Simulation summary

r2SCAN meta-GGA predicts that ThGeO4 in I41/amd (-1% uniaxial strain along [100]) has a minimum optical phonon frequency ω_min at the Γ point (imaginary modes negative) of 101.0 cm-1, a direction-averaged optical dielectric constant of 3.729 and a n_avg (long-wavelength limit, mean over directions) of 1.931. Measurements on unstrained ThGeO4 (I41/amd) find a refractive index of 1.954 (at 589 nm, along c, polarizing microscope).

PBE+D4 predicts that In1 Na1 O2 in R-3m (remark: doubtful) has a minimum optical phonon frequency ω_min at the Γ point (imaginary modes negative) of 75.60 cm-1.

PBE+D3(BJ) gives 1T-ZrS2 (with the lattice vectors of ZrSe2) a minimum optical phonon frequency ω_min at the Γ point (imaginary modes negative) of 141.2 cm-1.

SevenNet-l3i5 (machine-learned potential) predicts that Al1 Cd1 In1 O4 in Imma has a minimum optical phonon frequency ω_min at the Γ point (imaginary modes negative) of 99.43 cm-1.